{"compound": "CdSn3Cu2O6", "space_group": "P4mm", "system": "-2.25% biaxial strain in the (001) plane", "method": "PBE+D3(BJ)", "unit-cell edge length a [angstrom]": 3.798, "unit cell dimension c [angstrom]": 12.09, "ρ [g cm⁻³]": 6.588, "average nearest-neighbor distance ⟨d_NN⟩ [angstrom]": 2.082, "minimum distance from Sn to its nearest neighbors [angstrom]": 2.203, "longest Sn–neighbour distance in the first coordination sphere [angstrom]": 2.278}
{"compound": "hafnium molybdenum carbide Hf2Mo3C5", "space_group": "R-3m, #166", "method": "DFT-PBEsol", "heat of formation [eV atom⁻¹]": -0.41}
{"compound": "scandium bismuth iron oxide ScBiFe2O6", "space_group": "R3, #146", "method": "PBE+U", "magnetic moment per atom [μB per atom]": 0.00}
{"compound": "cuprite-type Ag2O", "method": "DFT-HSE06", "calculated E_g (direct) [eV]": 1.232, "experiment": "band gap 1.46 eV (p-type)"}
{"compound": "Ca2ZrTiO6", "space_group": "P4/mmm", "method": "DFT-PBE", "remark": "doubtful", "effective mass of electrons [m_0]": 0.66}
{"compound": "iron chloride FeCl2", "space_group": "R-3m, #166", "system": "+1.5% biaxial strain in the (0001) plane, other dimensions held", "method": "DFT-PBEsol", "DOS within ~0.2 eV of E_F [states/eV per atom]": 0.818, "mean carrier speed at the Fermi energy [10⁵ m/s]": 1.487, "spin polarisation near the Fermi level [%]": -100, "maximum site-projected spin moment [μB]": 3.428, "experiment": "unstrained FeCl2 (R-3m): ordered moment 4.5 μB (for Fe, neutron diffraction)"}
{"compound": "cadmium sulfide CdS", "space_group": "P6_3mc, #186", "system": "+1.5% biaxial strain in the (10-10) plane", "method": "HSE06@PBE", "calculated band gap [eV]": 1.94, "experiment": "unstrained CdS (phase not stated): band gap 2.42 eV (direct, bulk)"}
{"compound": "tantalum niobium carbide TaNb2C3", "space_group": "Immm, #71", "system": "+1.5% shear strain between [010] and [100]", "method": "PET-OMat-S (machine-learned potential)", "strain energy [meV atom⁻¹]": 1.020, "τ [GPa]": 1.958}